Calculated properties

cubic LiGd2Os (space group Fm-3m, #225) / the Hubbard-I limit (on PBEsol, with multiplets scaled to measurement) / valence of the f ion in the Hubbard-I limit 3 / energy to transfer an electron from the valence band to the f shell (Hubbard-I) 5.2 eV
hexagonal U3Rh2HgZn3 (space group P-62m, #189) / the Hubbard-I limit (on PBEsol, with multiplets scaled as the lanthanides' are) / valence of the f ion in the Hubbard-I limit 4 / energy to transfer an electron from the valence band to the f shell (Hubbard-I) 0.3 eV
rhombohedral Gd2Ir3Ga (space group R-3m, #166) / the Hubbard-I limit (on PBEsol, with multiplets scaled to measurement) / valence of the f ion in the Hubbard-I limit 3 / energy to transfer an electron from the valence band to the f shell (Hubbard-I) 5.0 eV
rhombohedral UN (space group R-3m, #166) / the Hubbard-I limit (on PBEsol, with multiplets scaled as the lanthanides' are) / valence of the f ion in the Hubbard-I limit 4 / energy to transfer an electron from the valence band to the f shell (Hubbard-I) 0.5 eV
rock-salt EuTe (space group Fm-3m) / the Hubbard-I limit (on PBEsol, with multiplets scaled to measurement) / valence of the f ion in the Hubbard-I limit 2
tetragonal TmIn2Sn (space group P4/mmm, #123) / the Hubbard-I limit (on PBEsol, with multiplets scaled to measurement) / valence of the f ion in the Hubbard-I limit 3 / energy to transfer an electron from the valence band to the f shell (Hubbard-I) 1.2 eV
LiSmSe2 (space group R-3m) / the Hubbard-I limit (on PBEsol, with multiplets scaled to measurement) / valence of the f ion in the Hubbard-I limit 3 / energy to transfer an electron from the valence band to the f shell (Hubbard-I) 2.2 eV
monoclinic LiNdS2 (space group Pm, #6) / the Hubbard-I limit (on PBEsol, with multiplets scaled to measurement) / valence of the f ion in the Hubbard-I limit 3 / energy to transfer an electron from the valence band to the f shell (Hubbard-I) 3.7 eV